Calculations on TaPd12Sn3 in Im-3m with DFT-r2SCAN yield an energy of formation of -0.49 eV per atom.
Calculations on tetragonal CaLa5S8 in I-4, no. 82 with DFT-r2SCAN yield an energy of formation of -2.48 eV per atom.
With DFT-r2SCAN, we obtain for monoclinic Ba6IrO2 in C2/m, no. 12 an energy of formation of -1.26 eV per atom.
Calculations on Na2AgF4 in P21/c with DFT-r2SCAN yield an energy of formation of -2.29 eV per atom.
Calculations on Cu2ZnGeTe4 in I-4 with r2SCAN+rVV10 yield an energy of formation of -0.21 eV per atom.
Calculations on hexagonal ZrBeB in P-6m2, no. 187 with DFT-r2SCAN yield an energy of formation of -0.63 eV per atom.
Calculations on tetragonal K2BaSnTe4 in I-42m, no. 121 with r2SCAN+rVV10 yield an energy of formation of -1.16 eV per atom.
Calculations on rhombohedral Hf4Ru5In in R-3m, no. 166 with DFT-r2SCAN yield an energy of formation of -0.75 eV per atom.
With DFT-r2SCAN, we obtain for orthorhombic nickel monophosphide in Pbca, no. 61 an energy of formation of -0.47 eV per atom.
With DFT-r2SCAN, we obtain for monoclinic YTaN3 in P21/c, no. 14 an energy of formation of -1.37 eV per atom.
With r2SCAN+U, we obtain for triclinic YZn15V16O48 in P1, no. 1 an energy of formation of -2.22 eV per atom.
With r2SCAN+rVV10, we obtain for cubic La3GaO in Pm-3m, no. 221 an energy of formation of -1.55 eV per atom.
Calculations on Cr3Si4 in I4/mmm with DFT-PBEsol yield an energy of formation of -0.41 eV per atom.
With DFT-r2SCAN, we obtain for Pd6CuTe in Fm-3m an energy of formation of -0.12 eV per atom.
Calculations on cubic Y12Ni6Ag in Im-3, no. 204 with DFT-r2SCAN yield an energy of formation of -0.27 eV per atom.
With r2SCAN+rVV10, we obtain for orthorhombic cesium cadmium bromide in Pnma, no. 62 an energy of formation of -1.49 eV per atom. Experimentally, CsCdBr3 (P63/mmc) has a formation enthalpy of -743 kJ/mol (powder, 298.1 K, solution calorimetry).
Calculations on LiSrSb in Pnma with DFT-r2SCAN yield an energy of formation of -1.14 eV per atom.
With DFT-r2SCAN, we obtain for cubic IrGe32Si31 in P-43m, no. 215 an energy of formation of 0.03 eV per atom.
With DFT-r2SCAN, we obtain for tetragonal UTc2Ni in I4/mmm, no. 139 (NSP calculation) an energy of formation of 0.07 eV per atom.
With DFT-r2SCAN, we obtain for triclinic Ba3Al3N5 in P-1, no. 2 an energy of formation of -1.18 eV per atom.
With r2SCAN+rVV10, we obtain for RbCdCl3 in Pnma an energy of formation of -1.82 eV per atom. When RbCdCl3 (Pnma) is measured, the formation enthalpy is -856.3 kJ/mol, or -1.775 eV per atom (by solution calorimetry).
With r2SCAN+rVV10, we obtain for monoclinic ordered AgTe0.5S1.5 in Cc, no. 9 an energy of formation of -0.09 eV per atom.
With DFT-r2SCAN, we obtain for tetragonal trimanganese silicide in I4/mmm, no. 139 an energy of formation of -0.28 eV per atom. Experiment gives Mn3Si (Fm-3m) a formation enthalpy of -137 kJ/mol, or -0.356 eV/atom (298 K).
With r2SCAN+rVV10, we obtain for tetragonal Rb2In7Bi in P4mm, no. 99 an energy of formation of -0.24 eV per atom.